compound & space group & case & method & remark & result & lab value \\
\hline
2H-CdI2 & P-3m1 & sheet, 1 layer & PBE & - & electron affinity 3.8 eV & - \\
LaBi₂FeO₆ & R3 & Bi-site Mg (6-fold site), substituted fraction x = 1/8 & PBE0 & - & net spin moment of the cell 19 μB; largest spin moment on one atom 4.185 μB & - \\
ordered GeS₀.₅Se₀.₅ & P2₁/m & 2D sheet, 2-layer stack & optB88-vdW & - & theoretical smallest direct gap 1.344 eV & bulk GeS0.5Se0.5 (alloy, Pnma): smallest direct gap = 1.38 eV (polarised absorption and photoreflectance) \\
zinc-blende gallium(III) antimonide & F-43m & (110) surface plane, 4.3 Å thick & PBEsol & - & surface energy 0.5 J/m2 & - \\
LiNH₂O₃ & P2₁/c & 2D sheet, 2-layer stack & rev-vdW-DF2 & doubtful & electron effective mass 5.72 m_e & - \\
rock-salt magnesium monosulfide & Fm-3m & neutral interstitial Li atom, supercell size: 32 atoms & PBE & - & theoretical widest gap near the Fermi level 2.710 eV; theoretical gap between filled and empty levels 0.000 eV & - \\
CdZn3O4 & P3m1 & neutral O vacancy (site 3 of 4), 32-atom cell, from the pure elements & SevenNet-0 (machine-learned potential) & - & formation energy 2.3 eV & - \\
Hf2NbCN2 & P3m1 & - & TPSS & - & density of states within about 0.4 eV of the Fermi level 0.291 states/eV per atom & - \\
WSSe & P-6m2 & Cr substituting for W (next to 6 Se), 1 in 12 & PBE+D3(BJ) & doubtful & substitution energy 0.2 eV & - \\
CsScCl₃ & P6₃/mmc & neutral vacant Sc site, 30-atom simulation cell, with respect to the elemental phases & PBE & - & formation energy -0.7 eV & - \\
ZrPtGe₂ & Pmn2₁ & - & PBE & - & density of states within about 0.2 eV of the Fermi level 0.411 states/eV per atom & - \\
ordered Sn₀.₇₅Ge₀.₂₅Te₀.₅S₀.₅Se & - & 2D sheet & PBEsol & doubtful: the cell and its end members may not have kept one structure & energy of mixing from Sn3GeS4Se4 and Sn3GeTe4Se4 as such sheets 3.756 meV/atom & - \\
ordered Hf₀.₅Ti₀.₅O₂ & P2/c & (001) surface plane, 5.0 Å thick & HSE06 & - & theoretical band gap 4.4 eV & Hf0.5Ti0.5O2 (orthorhombic, Pbcn): optical gap = 3.42 eV (film, annealed, indirect allowed transition, XPS Hf:Ti 0.38:0.62, optical absorption) \\
AuLiGa & F-43m & Li-site Cu, dopant: Cu, 25% & LDA & - & density of states within about 0.4 eV of the Fermi level 0.400 states/eV per atom & - \\
AlNbCo₆ & P4/mmm & neutral vacant Al site, 32-atom simulation cell, with respect to the elemental phases & LDA & - & formation energy 4.1 eV & - \\
Sn₆C₅Ge & P3m1 & C-site As (site 5 of 5), substituted fraction x = 1/15 & LDA & - & density of states within about 0.4 eV of the Fermi level 0.235 states/eV per atom & - \\